Au5Cu3 (space group I4mm), under 4 GPa
functional: DFT-r2SCAN
volume: 15 Å³ per atom

AlAsS4 (space group I-4)
functional: DFT (LDA)
volume: 22 Å³ per atom

La2GeI2 (space group R-3m), under 6 GPa
functional: rev-vdW-DF2
volume: 32 Å³ per atom
measured: La2GeI2 (R-3m) at ambient pressure: volume = 37.51 Å³/atom (diffraction)

MgCoNi3O8 (space group R-3m), (11-20) biaxial strain, ε = +1.5%
functional: DFT-HSE06
volume: 10 Å³ per atom

C6F4I2 (space group P21/c), (001) biaxial strain, ε = -2%
functional: rVV10
volume: 17 Å³ per atom
measured: unstrained C6F4I2 (P21/c): volume = 17.39 Å³/atom (180 K, diffraction)

B6P3AsSb2 (space group P3m1)
functional: DFT-r2SCAN
volume: 14 Å³ per atom

WNi2 (space group C2/m)
functional: DFT-r2SCAN
volume: 12 Å³ per atom

Sn5Pb3Si2 (space group Imm2), -1.5% biaxial strain in the (010) plane
functional: DFT-PBEsol
volume: 33 Å³ per atom

LiLaTe2 (space group R-3m)
functional: AM05
volume: 31 Å³ per atom

NpNi2Sn2 (space group I4/mmm)
functional: DFT-PBEsol
volume: 19 Å³ per atom

BaPb3 (space group R-3m), (0001) biaxial strain, ε = +0.8%
functional: DFT-PBEsol
volume: 33 Å³ per atom

UBi2O6 (space group P-3m1), (0001) biaxial strain, ε = +1%
functional: SevenNet-0+D3(BJ) (machine-learned potential)
volume: 14 Å³ per atom

Ti4CrMoPt2 (space group P4/mmm)
functional: DFT-HSE06
volume: 15 Å³ per atom

ZrCoZn5 (space group P4/mmm), (001) biaxial strain, ε = -1.6%
functional: DFT-PBEsol
volume: 15 Å³ per atom

UCoP2 (space group P4/nmm), +2% [001] uniaxial strain
functional: DFT (LDA)
remark: doubtful
volume: 15 Å³ per atom

GdAsO4 (space group I41/a)
functional: DFT-r2SCAN
volume: 12 Å³ per atom

xenon tetrafluoride (space group I4/m), under 2 GPa
functional: rVV10
volume: 14 Å³ per atom

Fe3Pd2Ni (space group Imma), (001) biaxial strain, ε = +0.8%
functional: DFT-r2SCAN
volume: 13 Å³ per atom

Ru2VO6 (space group P42/mnm)
functional: DFT-r2SCAN
volume: 10 Å³ per atom

Ag2Cu5 (space group I4/mmm)
functional: DFT-r2SCAN
volume: 13 Å³ per atom

TiNb2Si3Ge3 (space group C2)
functional: r²SCAN+SOC
volume: 15 Å³ per atom

Sr5Ba (space group P4/mmm)
functional: PBEsol+D3(BJ)
volume: 49 Å³ per atom

ZrZnPbAl (space group Pmmm), (001) biaxial strain, ε = -0.8%
functional: PET-OMAD-S (machine-learned potential)
volume: 19 Å³ per atom

La2Cu4P3 (space group I-4m2)
functional: DFT-HSE06
volume: 18 Å³ per atom

IrAlO4 (space group Pmmm), Pmmm ordering, 50% unlike pairs
functional: DFT-PBEsol
volume: 10 Å³ per atom

InCuO (space group P21/m)
functional: SevenNet-0 (machine-learned potential)
remark: doubtful: it relaxed to a cell whose proportions differ from the given one's by over 8%
volume: 17 Å³ per atom

Mo11Cr (space group Cmmm)
functional: PET-OMat-S (machine-learned potential)
volume: 15 Å³ per atom

Sc6RuSe2 (space group P-62m)
functional: mBEEF
volume: 20 Å³ per atom

Hf2Ge (space group I4/mcm)
functional: SevenNet-l3i5 (machine-learned potential)
volume: 19 Å³ per atom

palladium (space group Fm-3m), (111) biaxial strain, ε = +0.75%
functional: DFT-PBEsol
volume: 15 Å³ per atom
measured: unstrained Pd (Fm-3m): volume = 14.75 Å³/atom (diffraction)

defect chalcopyrite mercury gallium selenide, +2% [001] uniaxial strain
functional: PET-OMat-S (machine-learned potential)
volume: 27 Å³ per atom

IrSnTe4 (space group C2/m), P2/m ordering, 0% unlike pairs
functional: DFT-PBEsol
volume: 27 Å³ per atom